Computed values

LaAuZn2Sn [Imm2] was studied in PET-OMat-S (machine-learned potential) (remark: without LO-TO splitting), where its top optical phonon equals 195 cm-1.

rhombohedral In₃Ga₂AsSb₄ [R3m] (-1.5% uniaxial strain along [0001]) was studied in SOGGA (remark: without LO-TO splitting), where its top optical phonon equals 242 cm-1.

hexagonal CaPdO₃ [P6₃22] was studied in DFT (PBEsol) (remark: without LO-TO splitting), where its top optical phonon equals 609 cm-1.

Within hybrid DFT (HSE06), Sr2CuInO3S [P4/nmm] (+0.8% biaxial strain in the (001) plane) (remark: without LO-TO splitting) is found to have a top optical phonon of 626 cm-1.

orthorhombic Zr₄PtZn [Cmmm] was studied in DFT (r2SCAN) (remark: without LO-TO splitting), where its top optical phonon equals 219 cm-1.

Within MACE-MPA-0 (machine-learned potential), trigonal In₂GaAs₃ [P3m1] (remark: without LO-TO splitting) is found to have a top optical phonon of 240 cm-1.

SnGeO2 [P4/nmm] (-1% uniaxial strain along [100]) was studied in rVV10 (remark: without LO-TO splitting), where its top optical phonon equals 506 cm-1.

Within DFT (PBEsol), InAl3N2As2 [P3m1] (remark: without LO-TO splitting) is found to have a top optical phonon of 703 cm-1.

Within SevenNet-0 (machine-learned potential), tetragonal Al₂GeSe [I-42d] (remark: without LO-TO splitting) is found to have a top optical phonon of 305 cm-1.

Within DFT (PBEsol), orthorhombic Sc₂S₂Te [Immm] (remark: without LO-TO splitting) is found to have a top optical phonon of 333 cm-1.

Within HSE03+SOC, tetragonal LiSr₂CuO₄ [P4/mmm] (remark: without LO-TO splitting) is found to have a top optical phonon of 608 cm-1.

Within DFT (PBEsol), hexagonal Ni₃InSn₂ [P6/mmm] (remark: without LO-TO splitting) is found to have a top optical phonon of 254 cm-1.

cubic Bi₁₂SnO₂₀ [I23] was studied in hybrid DFT (HSE06) (remark: without LO-TO splitting), where its top optical phonon equals 654 cm-1.

tetragonal SrRhSi [P4/nmm] (on the lattice of SrCoSi) was studied in hybrid DFT (HSE06) (remark: without LO-TO splitting), where its top optical phonon equals 396 cm-1.

trigonal Ca₂Ni₃ [P-3m1] (on the lattice of Sr2Ni3) was studied in PET-OMat-S (machine-learned potential) (remark: without LO-TO splitting), where its top optical phonon equals 253 cm-1.

YSc2Au3 [P4/mmm] was studied in PET-OMat-S (machine-learned potential) (remark: without LO-TO splitting), where its top optical phonon equals 205 cm-1.

Within DFT (PBEsol), tetragonal Ta₂VC₂Si [I4mm] (remark: without LO-TO splitting) is found to have a top optical phonon of 756 cm-1.

orthorhombic PdAuIn [Imma] was studied in DFT (PBEsol) (remark: without LO-TO splitting), where its top optical phonon equals 221 cm-1.

Within DFT (PBEsol), Li2CdSnS4 [I-42m] (remark: without LO-TO splitting) is found to have a top optical phonon of 383 cm-1.

Within DFT (PBEsol), rhombohedral BaPtSn₂ [R-3m] (remark: without LO-TO splitting) is found to have a top optical phonon of 153 cm-1.

Within SevenNet-0 (machine-learned potential), MoSi2-type Au2Al [I4/mmm] (remark: without LO-TO splitting) is found to have a top optical phonon of 168 cm-1.

In experiments on unstrained NbAs (non-centrosymmetric body-centred tetragonal (NbAs type), I41md), the highest zone-centre phonon is 268.2 cm⁻¹ (single crystal, 300 K, polarized micro-Raman). Within DFT-LDA, NbAs [I41md] (+2% biaxial strain in the (110) plane, other dimensions held) (remark: without LO-TO splitting) is found to have a top optical phonon of 268 cm-1.

Na4CuNCl2 [Immm] was studied in PET-OMat-S (machine-learned potential) (remark: without LO-TO splitting), where its top optical phonon equals 686 cm-1.

Within DFT (r2SCAN), orthorhombic HfZr₂GeO₈ [Cmm2] (on the lattice of HfTi2GeO8) (remark: without LO-TO splitting) is found to have a top optical phonon of 929 cm-1.